Computed values

Formula & Symmetry & System & Functional & Remark & Result & experimental value \\
\hline
rhombohedral ordered In$_{0.2}$Ga$_{0.4}$Al$_{0.4}$Sb & R3m & - & DFT-PBE & - & lattice constant a 4.458 Å; lattice constant c 54.66 Å; density 4.856 g/cm³; mean distance to the nearest neighbour 2.708 Å; shortest distance from Al to its first shell of neighbours 2.687 Å; longest distance from Al to its first shell of neighbours 2.718 Å & - \\
orthorhombic ZrGe$_3$O$_8$ & Pmmm & - & DFT-PBE & - & density 5.652 g/cm³; mean distance to the nearest neighbour 1.933 Å; lattice constant a 2.999 Å; lattice constant b 6.511 Å; lattice constant c 6.577 Å; mean distance from the Zr site to its 6 nearest neighbours 2.055 Å & - \\
trigonal Ge$_2$Ga$_2$Te$_5$ & P$\bar{3}$m1 & ε$_{biax}$ = +2.4% in the (0001) plane & rev-vdW-DF2 & - & mean in-plane stress, positive in tension 1.515 GPa & - \\
monoclinic Li$_2$TeO$_3$ & C2/c & ε$_{biax}$ = -2.4% in the (001) plane & HSE06@PBE & - & calculated smallest direct gap 4.712 eV & - \\
hexagonal B$_2$NAs & P$\bar{6}$m2 & - & rVV10 & - & volume 14.0 Å³ per atom & - \\
trigonal LiHgNiF$_6$ (lithium mercury nickel fluoride) & P$\bar{3}$1c & - & PBE+U & - & lattice constant a 5.200 Å; lattice constant c 9.848 Å & - \\
BN & Fmm2 & - & rVV10 & without LO-TO splitting & highest zone-center phonon frequency 1323 cm⁻¹ & BN (hexagonal, P63/mmc): highest zone-centre phonon 1370 cm⁻¹ (Lorentz oscillator parameters from literature infrared data) \\
tetragonal Ba$_2$TaSnO$_6$ (barium tantalum tin oxide) & P4/mmm & - & DFT-PBE & - & lattice constant a 4.189 Å; lattice constant c 8.559 Å; density 7.412 g/cm³; mean distance to the nearest neighbour 2.229 Å & - \\
NbWSe4 & - & sheet & DFT-PBEsol & - & formation energy -0.71 eV per atom & - \\
trigonal Zn$_2$NiO$_3$ (zinc nickel oxide) & P$\bar{3}$m1 & - & HSEsol & - & largest spin moment on one atom 1.703 μB & - \\
GeSSe & C2/m & - & r2SCAN+D3(BJ) & - & formation energy -0.25 eV per atom & - \\
tetragonal ordered Hf$_{0.5}$Zr$_{0.25}$Ti$_{0.25}$O$_2$ & P$\bar{4}$2m & ε$_{biax}$ = -1% in the (001) plane & DFT (LDA) & doubtful & hole mass (harmonic mean over directions) 2.342 m_e; energy relative to the unstrained cell 3.592 meV/atom & - \\
cubic La-Li compound LaLi & Pm$\bar{3}$m & cell parameters taken from LaMg & DFT (LDA) & without LO-TO splitting & highest zone-center phonon frequency 294 cm⁻¹ & - \\
cubic RbPbBr3 & Pm-3m & - & WC & - & mean electron effective mass 0.21 electron masses & - \\
tetragonal Sc$_2$O$_2$Se & I4/mmm & 15 GPa & DFT-PBEsol & - & change in volume -10.73 % & - \\
2H-WSe$_2$ & - & -3.6% (0001) biaxial strain, out-of-plane dimension fixed & r2SCAN+D3(BJ)-ATM & without LO-TO splitting & highest zone-center phonon frequency 320 cm⁻¹ & unstrained WSe2 (P63/mmc): highest zone-centre phonon 310 cm⁻¹ (resonant Raman scattering) \\
monoclinic ordered CuIn$_{0.5}$Al$_{0.5}$O$_2$ & P2/m & - & PBE+U & - & mean electron effective mass 0.50 electron masses & - \\
HfPtSe3Te & P3m1 & - & DFT (LDA) & doubtful: it includes the strain energy of another functional's geometry & formation energy -0.83 eV per atom & - \\
cubic SnS$_2$ (tin sulfide) & Fd$\bar{3}$m & - & HSEsol & - & calculated band gap 1.85 eV & SnS2 (P-3m1): band gap 2.2 eV (298 K, direct) \\
trigonal CsTlCl$_2$ (cesium thallium chloride) & P$\bar{3}$m1 & - & PET-MAD-S 1.6 (machine-learned potential) & - & formation energy -1.70 eV per atom & - \\
Ru2FePb & Fm-3m & - & DFT-PBEsol & - & mean Fermi velocity 3.736 10⁵ m/s; shear modulus (Hill average) 75.12 GPa; Young's modulus (Hill average) 201.2 GPa; elastic constant C11 282.4 GPa; elastic constant C12 171.6 GPa; elastic constant C44 92.11 GPa & - \\
zinc-blende CdS & F-43m & - & DFT (LDA) & - & volume 23.8 Å³ per atom & volume 24.81 Å³/atom (diffraction) \\
orthorhombic SnO (tin oxide) & Pmn2$_1$ & - & LAK & - & calculated band gap 1.81 eV & SnO (P4/nmm): band gap 0.7 eV \\
MnFeNiO4 & Imma & - & PBE+U & - & largest spin moment on one atom 4.180 μB & - \\
orthorhombic TiWO$_5$ (titanium tungsten oxide) & Pmn2$_1$ & - & PET-OMat-S (machine-learned potential) & - & volume 13.6 Å³ per atom & - \\
smithsonite (ZnCO$_3$) & - & ε$_{biax}$ = +0.8% in the (0001) plane & DFT-r2SCAN & - & hole mass (harmonic mean over directions) 1.684 m_e; energy relative to the unstrained cell 1.108 meV/atom; mean in-plane stress, positive in tension 2.365 GPa & - \\
GeSc$_2$Se$_2$Te$_2$ & - & atomically thin sheet & DFT (LDA) & doubtful: so small a gap may close between the k-points & calculated band gap 0.04 eV & - \\
tetragonal Mg$_3$STe$_2$ & I$\bar{4}$m2 & - & DFT (LDA) & doubtful: it includes the strain energy of another functional's geometry & formation energy -1.02 eV per atom & - \\
B2 AlRu & - & - & SCAN & - & density of states within about 0.2 eV of the Fermi level 0.735 states/eV per atom; mean Fermi velocity 5.982 10⁵ m/s & - \\
tetragonal Hf$_2$TiCN$_2$ & I4mm & ε$_{biax}$ = +0.5% in the (001) plane & MACE-MPA-0 (machine-learned potential) & - & energy relative to the unstrained cell 1.043 meV/atom; mean in-plane stress, positive in tension 2.933 GPa & - \\
Bi2Sb2Se3Te3 & Cm & -3% uniaxial strain along [010], other dimensions held & PBE+D3(BJ) & - & mean distance to the nearest neighbour 2.907 Å; shortest distance from Se to its first shell of neighbours 2.801 Å; longest distance from Se to its first shell of neighbours 2.892 Å & - \\
SnSSe & - & sheet, +4.8% biaxial strain in its plane & SCAN & - & energy relative to the unstrained cell 47.70 meV/atom; mean in-plane stress, positive in tension 3.469 N/m & - \\